When the (100) face of La-Ni-Cu-Al compound LaNiCuAl₂ (space group P4/nmm, No. 129) (10.6 Å film) is calculated with PBEsol, the density of states within about 0.2 eV of the Fermi level is 0.814 states/eV per atom. When manganese beryllium selenide (MnBe₃Se₄) (space group P-43m, No. 215) is calculated with HSE03 (remark: not the ground state), the net magnetic moment is 0.62 μB/atom. We ran PBEsol on strontium ruthenium osmium oxide (SrRuOsO₆) (space group P312, No. 149) (remark: doubtful) and found that its elastic constant C44 is 38.37 GPa, its largest spin moment on one atom is 0.753 μB, its Poisson's ratio (Hill average) is 0.329, its longitudinal speed of sound in a polycrystal is 4.857 km/s, its transverse speed of sound in a polycrystal is 2.453 km/s and its elastic Debye temperature is 342.7 K. When ZrNiGe (space group P4/nmm) is calculated with r2SCAN, the lattice constant a is 3.841 Å and the lattice constant c is 6.421 Å. We ran r2SCAN on the Ga_{Al} defect in Hf-Ti-Pd-Al compound HfTiPd₄Al₂ (space group P-6m2, No. 187) (1 in 8) and found that its substitution energy is 0.31 eV. When the (110) face of Co-Pt-Ni compound CoPtNi₂ (space group P4mm, No. 99) (5.5 Å film) is calculated with HSEsol (remark: doubtful: it includes the strain energy of another functional's geometry), the surface energy is 2.01 J/m2. When the Pt_{Ti} defect (8-fold site) in titanium germanide (Ti₅Ge₃) (space group P6₃/mcm, No. 193) (1 in 20) is calculated with SevenNet-0 (machine-learned potential), the substitution energy is 0.42 eV. When tin silicide (Sn₇Si₅) (space group Cm, No. 8) is calculated with PET-OMat-S (machine-learned potential), the formation energy is 0.20 eV/atom. We ran r2SCAN on the In_{Pd} defect in Cu3Au-type Cu₃Pd (1 in 8) (remark: doubtful) and found that its density of states within about 0.4 eV of the Fermi level is 0.270 states/eV per atom. We ran PBEsol on the Se_{P} defect (site 3 of 4) in Al₅Ga₂P₄As₃ (space group R3m, No. 160) (1 in 16) and found that its substitution energy is 0.52 eV. We ran PET-OMAD-S (machine-learned potential) on a neutral N vacancy (site 4 of 5) in In4AlN5 (space group Cm) (30-atom cell, from the pure elements) and found that its formation energy is 0.97 eV. When the Mg_{Zn} (q = 0) defect (site 2 of 4) in Mg-Zn-Sn compound Mg₃Zn₈Sn (space group P3m1, No. 156) (36-atom cell) is calculated with r2SCAN, the density of states within about 0.4 eV of the Fermi level is 0.276 states/eV per atom. We ran HSE06 on the (110) face of barium strontium chromium oxide (BaSrCrO₄) (space group P2₁/m, No. 11) (8.0 Å film) and found that its net magnetic moment is 0.29 μB/atom. When the Br_{Te} defect in hafnium telluride (Hf₂Te₃) (space group R-3, No. 148) (1 in 18) is calculated with r2SCAN, the substitution energy is 0.20 eV. When the I_{Br} (q = 0) defect in Sr₂H₂BrI (space group P4mm, No. 99) (24-atom cell, from the pure elements) is calculated with LDA (remark: doubtful: it includes the strain energy of another functional's geometry), the formation energy is 0.46 eV. We ran PBEsol on the (010) face of Mo₂Ti₂CN (space group Imm2, No. 44) (8.4 Å film) and found that its work function is 3.91 eV. When the Hᵢ (q = 0) defect in Ba₃Se₂Po (space group P-3m1, No. 164) (24-atom cell) is calculated with r2SCAN (remark: doubtful: differences from other cells or methods may come from unequal k-meshes, smearings or other settings), the largest spin moment on one atom is 0.412 μB. When PoSbBr (space group P3m1) is calculated with TPSS (remark: doubtful: the gap is so narrow that the bands may be inverted), the hole mass (harmonic mean over directions) is 0.205 m_e. When the S_{Br} defect in PdCs₂I₂Br₄ (space group I4/mmm, No. 139) (1 in 16) is calculated with r2SCAN, the substitution energy is 1.99 eV. We ran r2SCAN on W substituting for Hf in CrHfCN (space group P4/mmm) (1 in 8) and found that its substitution energy is 2.12 eV. When SnPbCs₂GeTe₄ (space group Cm, No. 8) is calculated with PBEsol (remark: doubtful), the mean electron effective mass is 0.28 m_e. When the V_{C} (q = 0) defect (site 3 of 3) in Zr₈C₃N₅ (space group Cm, No. 8) (48-atom cell, from the pure elements) is calculated with r²SCAN+rVV10, the formation energy is 1.78 eV. When the V-Fe-Pd compound VFe₂Pd₆ (space group Fmmm, No. 69) is calculated with r2SCAN (remark: doubtful), the net magnetic moment is 0.63 μB/atom. When the V_{Te} (q = 0) defect (site 4 of 5) in Ge₂BiInTe₅ (space group P3m1, No. 156) (36-atom cell, from the pure elements) is calculated with optB88-vdW (remark: doubtful: it includes the strain energy of another functional's geometry), the formation energy is 1.11 eV. We ran HSE06 on Ga2Te5 (space group I4/m) and found that its theoretical widest gap near the Fermi level is 1.632 eV and its theoretical gap between filled and empty levels is 1.632 eV. Measurements on Ga2Te5 (I4/m) find a smallest direct gap of 1.36 eV (film, optical absorption corrected for scattering). We ran OFR2 on the Au_{Co} defect in Nb-Fe-Co compound Nb₂Fe₃Co (space group R-3m, No. 166) (1 in 4) and found that its density of states within about 0.4 eV of the Fermi level is 1.313 states/eV per atom, its spin polarisation near the Fermi level is 0.64 %, its net spin moment of the cell is 21.67 μB and its largest spin moment on one atom is 1.928 μB. When a neutral Ge vacancy (site 1 of 2) in ZrTiGe4O12 (space group C2) (36-atom cell) is calculated with r2SCAN, the mean outward shift of the defect site's first shell of neighbours is -0.276 Å and the largest shift of a host atom is 1.170 Å. When the (11-20) face of Ni-Cu compound NiCu₅ (space group P-3m1, No. 164) (7.5 Å film) is calculated with WC, the net magnetic moment is 0.05 μB/atom. When Hf2Pd3In (space group P-3m1) is calculated with SevenNet-0 (machine-learned potential) (remark: without LO-TO splitting), the highest zone-center phonon frequency is 143 cm-1. We ran N12 on a thin film exposing the (110) face of Ag-Cu compound Ag₃Cu (about 8 Å thick ({100} on the underlying cubic axes), with Cd for the outermost Ag) (remark: doubtful) and found that its work function is 3.78 eV. When lithium scandium nickel silicide (LiScNiSi) (space group F-43m, No. 216) is calculated with HSE06, the theoretical widest gap near the Fermi level is 0.943 eV and the theoretical gap between filled and empty levels is 0.943 eV. We ran SevenNet-0 (machine-learned potential) on the Cl_{Se} defect in SnAuScS₂Se (space group Cmcm, No. 63) (1 in 6) and found that its substitution energy is -0.85 eV.